zirconium tin platinum sulfide Zr$_2$SnPtS$_8$ (#156) by rVV10 (remark: without LO-TO splitting) => highest Γ-point phonon frequency 339 cm-1
magnesium gallium tin nitride MgGa$_2$SnN$_4$ (#121) by WC => V/N 12.8 Å³/atom
selenious anhydride (SeO$_2$) (#15) by r2SCAN+D3(BJ) (remark: doubtful: it relaxed to a cell whose proportions differ from the given one's by over 8%) => V/N 14.9 Å³/atom [experimental value: SeO2 (P42/mbc): volume 14.75 Å³/atom (286 K, diffraction)]
NbRu2Pt (P4/mmm) by DFT-HSE06 (remark: without LO-TO splitting) => highest Γ-point phonon frequency 219 cm-1
Sr3Lu2Ag2O5Se2 (I4/mmm) by DFT-r2SCAN => V/N 18.3 Å³/atom
pyrochlore Lu2Ti2O7 (Fd-3m), at 4.5 GPa by HSEsol => calculated bandgap energy 4.27 eV
hafnium tantalum niobium carbide Hf$_2$Ta$_3$NbC$_6$ (#164) by DFT-r2SCAN => lattice parameter a 3.194 angstrom, c-axis length 15.67 angstrom, ρ 12.77 g/cc, mean nearest-neighbor separation 2.246 angstrom
intermetallic MnInAl (#131) by DFT-PBEsol (remark: not the ground state) => bulk modulus 91 GPa
Zn3STeSe (Cc) by optB86b-vdW => m$_e$* 0.11 m0
L12 TaIr$_3$, external pressure of 2 GPa by DFT-r2SCAN (remark: without LO-TO splitting) => highest Γ-point phonon frequency 180 cm-1
ordered Sn$_{0.25}$Ge$_{0.75}$O$_2$ (#71) by optB88-vdW => V/N 10.5 Å³/atom
KGeSb (#186) by MS2 => V/N 31.7 Å³/atom
GaSbSe$_4$ (#112) by optB88-vdW => minimum optical phonon frequency ω$_{min}$ at the Γ point (imaginary modes negative) 23.32 cm-1
Cu$_4$S$_3$O (#121), external pressure of 2.5 GPa by DFT-HSE06 => V/N 15.6 Å³/atom
bismuth orthotantalate (BiTaO$_4$) (#88) by DFT-r2SCAN => total (electronic + ionic) dielectric constant 37.9 [experimental value: BiTaO4 (phase not stated): static permittivity 43.5 (ceramic, at microwave frequency)]
cadmium manganese selenide Cd$_3$MnSe$_4$ (#160) by PET-OMat-S (machine-learned potential) (remark: not the ground state) => V/N 28.8 Å³/atom